In the lab, Al0.5Ga1.5O3 (alloy, monoclinic beta, C2/m) shows a band gap of 5.15 eV (film, XPS energy loss onset). With HSEsol, we obtain for zinc replacing gallium (site 1 of 3) in Al1 Ga3 O6 in R3 (1 out of 12) a calculated widest band gap in the vicinity of the Fermi level of 4.585 eV, a calculated HOMO-LUMO gap of 0.000 eV, a total spin moment per cell of 1 μ_B and a max. atomic spin moment ms of 0.114 μ_B.
With HSEsol, we obtain for lanthanum replacing zirconium in Hf2 O8 Ti1 Zr1 in P-42m (1 out of 4) a calculated widest band gap in the vicinity of the Fermi level of 4.774 eV, a calculated HOMO-LUMO gap of 0.000 eV, a total spin moment per cell of 1 μ_B and a max. atomic spin moment ms of 0.068 μ_B.
With r²SCANh, we obtain for La1 O3 Y1 in P3m1 a calculated widest band gap in the vicinity of the Fermi level of 4.824 eV and a calculated HOMO-LUMO gap of 4.824 eV.
With DFT (PBE), we obtain for a neutral vacant indium site in In1 O3 Sc1 in P63/mmc (30-atom simulation cell) a calculated widest band gap in the vicinity of the Fermi level of 2.333 eV and a calculated HOMO-LUMO gap of 0.000 eV.
As measured, undoped SnS1.25Se0.75 (alloy, P-3m1) has an optical gap of 1.71 eV (300 K, piezoreflectance). With HSE06@PBE, we obtain for a neutral Se vacancy (site 2 of 3) in Sn4S5Se3 in Pm (24-atom cell) a calculated widest band gap in the vicinity of the Fermi level of 0.666 eV and a calculated HOMO-LUMO gap of 0.666 eV.
Calculations on Cd substituting for Tl in a sheet of TlGeF3 (1 in 4) with DFT (PBEsol) yield a calculated widest band gap in the vicinity of the Fermi level of 1.977 eV and a calculated HOMO-LUMO gap of 0.537 eV.
With DFT-LDA, we obtain for Al1 In1 O3 in R32 a calculated widest band gap in the vicinity of the Fermi level of 2.411 eV and a calculated HOMO-LUMO gap of 2.411 eV.
With PBE0@PBE, we obtain for Cd6SSe5 in R3 a calculated widest band gap in the vicinity of the Fermi level of 2.186 eV and a calculated HOMO-LUMO gap of 2.186 eV.
Calculations on bismuth replacing zirconium (site 1 of 2) in Hf1 O8 Zr3 in Pmm2 (1 out of 6) with AM05 yield a calculated widest band gap in the vicinity of the Fermi level of 3.110 eV and a calculated HOMO-LUMO gap of 0.000 eV.
With DFT (PBEsol), we obtain for a neutral arsenic-on-aluminum antisite defect (next to 2 As and 2 P) in Al4 As3 P1 in Pmm2 (32-atom simulation cell) a calculated widest band gap in the vicinity of the Fermi level of 0.272 eV and a calculated HOMO-LUMO gap of 0.237 eV.
Calculations on antimony replacing selenium in Ge1 S1 Se1 in Cc (12.5% Sb substitution) with DFT (PBEsol) (remark: doubtful) yield a calculated widest band gap in the vicinity of the Fermi level of 0.347 eV.
With r2SCAN meta-GGA, we obtain for Ge1 O4 Si1 in C2 a calculated widest band gap in the vicinity of the Fermi level of 4.912 eV and a calculated HOMO-LUMO gap of 4.912 eV.